DFT results

| Compound | Space group | Case | Method | Remark | Volume [Å³/atom] | experiment |
|---|---|---|---|---|---|---|
| ordered ZrS0.5Se1.5 | C2 | - | GGA-PBEsol | - | 30.8 | - |
| Ta2CSi | R-3m | - | r²SCAN | - | 14.0 | - |
| ordered Mg0.5Zn0.5F2 | P-421m | -1% (001) biaxial strain | GGA-PBE | - | 11.6 | - |
| fcc Ag | - | - | EAM (force field) | - | 17.1 | volume = 16.87 Å³/atom (diffraction) |
| Hf6NbC4N3 | R3m | - | GGA-PBEsol | - | 11.8 | - |
| Y2CoGa8 | P4/mmm | - | GGA-PBEsol | - | 17.5 | - |
| ordered BaHf0.5Zr0.5O3 | P4/mmm | - | AM05 | - | 14.6 | - |
| GeO2 | I41/amd | - | MACE-MPA-0 (machine-learned potential) | - | 10.8 | GeO2 (P42/mnm): volume = 9.21 Å³/atom (diffraction) |
| tetragonal W5Si3 | - | under uniaxial strain of +1% in the [001] direction | GGA-PBEsol | - | 14.3 | - |
| HfTi5C3N3 | Cm | - | PET-MAD-S 1.6 (machine-learned potential) | - | 10.2 | - |
| MgCoO2 | P3m1 | - | GGA-PBE | not the ground state | 12.0 | - |
| Fe2TeSe | P-6m2 | at 3 GPa | CHGNet 0.3.0 (machine-learned potential) | - | 20.5 | - |
| LiCH3O3 | Pna21 | - | PBE+D3(BJ) | - | 9.6 | - |
| ordered HfSn0.5Ge0.5O4 | P2/m | - | GGA-PBEsol | - | 11.6 | - |
| NbMoSe2Te2 | P-6m2 | -1% (0001) biaxial strain | rev-vdW-DF2 | - | 23.1 | - |
| In2AlP2Sb | I-4m2 | +1.5% biaxial strain in the (001) plane | r²SCAN | - | 26.9 | - |
| ordered Sn0.5Si0.5O2 | P21 | under uniaxial strain of +2.4% in the [100] direction | rigid-ion Morse (force field) | doubtful: it relaxed to a cell whose proportions differ from the given one's by over 8% | 14.9 | - |
| SnO2 | P42/nmc | - | MACE-MPA-0 (machine-learned potential) | - | 11.8 | SnO2 (P42/mnm): volume = 11.92 Å³/atom (diffraction) |
| Ti3Ta2Nb3C4 | P3m1 | +3.6% (0001) biaxial strain | AM05 | - | 14.1 | - |
| SnSSe | P-3m1 | -0.8% (0001) biaxial strain | LDA | - | 22.8 | - |
| NiGa4 | I4/mmm | - | PET-OMat-S (machine-learned potential) | - | 17.4 | - |
| ScBi2FeO6 | R3 | +1% biaxial strain in the (0001) plane | SevenNet-0 (machine-learned potential) | - | 13.6 | - |
| ordered Ba0.5Sr0.5O | R-3m | - | PBEsol+D3(BJ) | - | 18.2 | - |
| In3NPAs | P3m1 | - | GGA-PBE | - | 23.8 | - |
| HfNbIr2O8 | C2/m | under uniaxial strain of +2% in the [001] direction | GGA-PBE | - | 11.7 | - |
| delta′-Ti2N | - | at 5 gigapascals | GGA-PBEsol | - | 12.0 | Ti2N (I41/amd) at ambient pressure: volume = 12.58 Å³/atom (diffraction) |
| wurtzite CdO | - | - | GGA-PBE | - | 17.2 | CdO (Fm-3m): volume = 12.95 Å³/atom (diffraction) |
| ordered HgS0.5Te0.5 | P3m1 | -0.5% (0001) biaxial strain | PET-OMat-S (machine-learned potential) | - | 31.7 | - |
| HfS2 | P63mc | - | PBE+D3(BJ) | - | 21.9 | - |
| GeZr2O6 | C222 | - | MACE-MPA-0 (machine-learned potential) | - | 23.1 | - |
| PtNiGe2 | Pmn21 | +0.5% biaxial strain in the (001) plane | PET-OMat-S (machine-learned potential) | - | 15.5 | - |
| ordered ZnS0.5Te0.5 | P3m1 | - | PBE+D3(BJ) | - | 23.8 | - |